We ran SCAN+rVV10 on VNbS3Te in P3m1, no. 156 and found that its magnetic moment is 0.15 Bohr magnetons per atom.
We ran PET-OMat-S (machine-learned potential) on Al2B3N5 in I-4m2 (at 5 GPa) and found that its mean atomic volume is 7.5 Å³ per atom.
When AlGaPbO4 in P4/nbm, no. 125 is calculated with DFT (PBEsol), the ε_s is 31.7.
When CaIrO3-type MgGeO3 (+1% isotropic strain within the (010) plane) is calculated with hybrid DFT (HSE06), the computed smallest direct gap is 4.555 eV. In experiments on unstrained MgGeO3 (Pbca), the optical gap is 5.68 eV (polycrystal, 295 K, diffuse reflectance).